We ran PET-OMAD-S (machine-learned potential) on YFeGa (P4/nmm) (+1% biaxial strain in the (110) plane) and found that its average volume per atom is 18.6 A^3/atom.
We ran HSEsol on Ni5S5O3 (Cm) and found that its average volume per atom is 12.6 A^3/atom.
When Cu2CdSiSe2Te2 (C2) is calculated with DFT (r2SCAN), the average volume per atom is 25.1 A^3/atom.
When TiNbAlC (P-3m1) is calculated with DFT (LDA), the average volume per atom is 13.8 A^3/atom.
We ran SevenNet-0 (machine-learned potential) on TiSiC2 (R3m) and found that its average volume per atom is 11.7 A^3/atom.
When Hg3SeTe2 (I-4m2) (at 2 GPa) is calculated with PET-OMat-S (machine-learned potential), the average volume per atom is 33.2 A^3/atom.
We ran hybrid DFT (HSE06) on ZrPdAg (I4mm) and found that its average volume per atom is 18.0 A^3/atom.
When La4NiO8 (Cmmm) is calculated with DFT-PBEsol, the average volume per atom is 13.4 A^3/atom.
When beta-Cr2N (P-31m) (+3% uniaxial strain along [1-100]) is calculated with DFT (r2SCAN), the average volume per atom is 9.7 A^3/atom. Measurements on unstrained Cr2N (P-31m) find a volume of 9.97 Å³/atom (diffraction).
When Ni2CuTe6 (C2/m) is calculated with rVV10, the average volume per atom is 24.3 A^3/atom.
When CsVAs2O7 (C2) (+1.5% biaxial strain in the (010) plane) is calculated with DFT (r2SCAN), the average volume per atom is 19.0 A^3/atom.
When WMo2S2Se2Te2 (P3m1) (P3m1 order with 8% unlike pairs) is calculated with r2SCAN+rVV10, the average volume per atom is 21.9 A^3/atom.
We ran EAM (force field) on Ti7W5 (Cmmm) (-1.5% biaxial strain in the (001) plane) and found that its average volume per atom is 16.6 A^3/atom.
When LiMoPO (Pmma) is calculated with DFT-PBEsol, the average volume per atom is 14.1 A^3/atom.
When In5AlP6 (C2/m) is calculated with DFT-PBEsol, the average volume per atom is 19.6 A^3/atom.
When TiSi2O6 (C2) is calculated with DFT (LDA), the average volume per atom is 13.8 A^3/atom.
We ran rev-vdW-DF2 on MnBr3 (R-3) (spins alternating (0001) planes) and found that its average volume per atom is 27.0 A^3/atom.
We ran DFT-PBEsol on Pd8CuNiIn6 (I4/mmm) and found that its average volume per atom is 15.9 A^3/atom.
We ran DFT-PBEsol on LiMgLa2Ru2Si4 (C222) (-1.5% biaxial strain in the (001) plane) and found that its average volume per atom is 17.6 A^3/atom.
When FeV3P4 (Pm) is calculated with DFT (r2SCAN) (remark: doubtful), the average volume per atom is 13.1 A^3/atom.
We ran MS0 on CrOF2 (P4/mmm) (remark: not the ground state) and found that its average volume per atom is 13.0 A^3/atom.
We ran DFT-PBEsol on In4SiO8 (C2/m) (at 16 GPa) and found that its average volume per atom is 11.3 A^3/atom.
We ran PET-OMat-S (machine-learned potential) on GdNiO2 (P4/mmm) (at 8 GPa) and found that its average volume per atom is 11.6 A^3/atom.
We ran PET-OMat-S (machine-learned potential) on BaCaCu8P4 (C2/m) (-0.75% biaxial strain in the (100) plane) and found that its average volume per atom is 16.4 A^3/atom.